DFT results

In4B4As3Sb5 (No. 25), uniaxially strained by -0.75% along [100] by r2SCAN meta-GGA -> density of states within about 0.4 eV of the Fermi level 0.151 states/eV per atom, energy relative to the unstrained cell 0.343 meV/atom, uniaxial stress, positive in tension -0.509 GPa
Ba2LaTaO6 (No. 148) by RPBE -> formation energy -2.93 eV per atom
K4ZnAs2 (No. 20) by DFT (PBEsol) -> volume 32.6 Å³ per atom [lab value: K4ZnAs2 (R-3m): volume = 36.67 Å³/atom (293 K, diffraction)]
RuWN2 (No. 166) by DFT (PBEsol) -> volume 9.7 Å³ per atom
rock-salt MgS (Fm-3m), +1% biaxial strain in the (001) plane by GLLB-SC -> hole mass (harmonic mean over directions) 0.579 m_e
Lu3Pt2CoBi3 (Imm2) by PET-OMat-S (machine-learned potential) -> lowest optical phonon at the zone centre (negative if imaginary) 70.15 cm⁻¹
ordered In0.5Al0.5N (No. 156) by WC -> volume 12.9 Å³ per atom
Ba2HfPbO6 (No. 123) by HSE06@PBE -> theoretical band gap 1.21 eV
CdWMoO6, sheet by DFT-LDA -> density of states within about 0.2 eV of the Fermi level 0.411 states/eV per atom
PbSrSn2O6 (No. 123) by r2SCAN meta-GGA -> shear modulus (Hill average) 97.12 GPa, Young's modulus (Hill average) 244.5 GPa, energy relative to the I-42m structure 26.96 meV/atom
LaYAl2Se6 (No. 155) by SevenNet-l3i5 (machine-learned potential) -> lowest optical phonon at the zone centre (negative if imaginary) -104.9 cm⁻¹
CrTiVN3 (No. 164) by WC (remark: doubtful: it includes the strain energy of another functional's geometry) -> formation energy -1.44 eV per atom
In2AlP3 (No. 156) by HSE03 -> theoretical smallest direct gap 1.909 eV
ordered Mg0.5Zn0.5O (No. 115) by DFT (PBE) -> formation energy -2.01 eV per atom
Ni2WO6 (No. 136) by r2SCAN meta-GGA -> net magnetic moment 0.22 μB per atom
Te (No. 152) by DFT (PBEsol) (remark: without LO-TO splitting) -> highest zone-center phonon frequency 126 cm⁻¹ [lab value: highest zone-centre phonon = 142 cm⁻¹ (Raman)]
FeCoB2 (No. 38) by DFT (PBE) -> volume 7.9 Å³ per atom
Li2SrNb2O7 (I4/mmm), -1.5% biaxial strain in the (001) plane by DFT (PBEsol) -> volume 11.6 Å³ per atom [lab value: unstrained Li2SrNb2O7 (I4/mmm): volume = 11.76 Å³/atom (diffraction)]
CoCuAl3 (No. 107) by DFT (PBEsol) -> density of states within about 0.2 eV of the Fermi level 0.382 states/eV per atom
GeSiO4 (Cmmm), +1.6% uniaxial strain along [100], other dimensions held by PBE+D3 -> theoretical smallest direct gap 2.384 eV
HfSiO4 (No. 187), -4.5% biaxial strain parallel to (0001) by DFT (PBEsol) -> lattice constant a 5.549 Å, lattice constant c 9.921 Å, density 3.396 g/cm³, mean distance to the nearest neighbour 1.683 Å, shortest distance from Hf to its first shell of neighbours 1.892 Å, longest distance from Hf to its first shell of neighbours 1.951 Å [lab value: unstrained HfSiO4 (hafnon, I41/amd): density = 6.97 g/cm³ (calculated from X-ray cell, synthetic)]
Na2ReMoO6 (R-3) by DFT (PBEsol) -> density of states within about 0.2 eV of the Fermi level 0.271 states/eV per atom
Mn3Fe3Sn2 (No. 187) by DFT (PBE) -> volume 13.9 Å³ per atom
GeMoN2F4 (No. 38) by PW91 (remark: doubtful) -> hole mass (harmonic mean over directions) 3.013 m_e
beta-Sn, -3% biaxial strain parallel to (001) by DFT (PBEsol) -> density of states within about 0.2 eV of the Fermi level 0.431 states/eV per atom, mean Fermi velocity 12.94 10⁵ m/s, energy relative to the unstrained cell 21.53 meV/atom, mean in-plane stress, positive in tension -4.388 GPa
Ca2H2ClBr (No. 99) by r2SCAN+D3(BJ) -> bulk modulus 40 GPa
Ga2CS (R3m), +2% uniaxial strain along [0001] by AM05 -> energy relative to the unstrained cell 2.200 meV/atom, uniaxial stress, positive in tension 1.977 GPa
SnPb4Ge5 (I-4) by PET-OMat-S (machine-learned potential) -> formation energy 0.21 eV per atom
ordered Ge0.625Si0.375 (No. 156) by HSE06 hybrid DFT (remark: doubtful: the step to a band edge, which was taken from another method's bands, may not hold here) -> theoretical smallest direct gap 0.959 eV
Co2NiCu (Cm) by MACE-MPA-0 (machine-learned potential) -> shear modulus (Hill average) 89.68 GPa, Young's modulus (Hill average) 232.1 GPa, Poisson's ratio (Hill average) 0.294, longitudinal speed of sound in a polycrystal 5.874 km/s, transverse speed of sound in a polycrystal 3.174 km/s, elastic Debye temperature 471.4 K
ordered Sn0.1Si0.9 (No. 160) by MACE-MPA-0 (machine-learned potential) -> lowest optical phonon at the zone centre (negative if imaginary) 55.45 cm⁻¹
FeCoNi (No. 107), +2% biaxial strain parallel to (100) by DFT (PBEsol) -> net magnetic moment 1.66 μB per atom [lab value: unstrained Fe0.333Co0.333Ni0.333 (alloy, Fm-3m): saturation moment per atom = 1.702 μB (5 K, SQUID magnetometry)]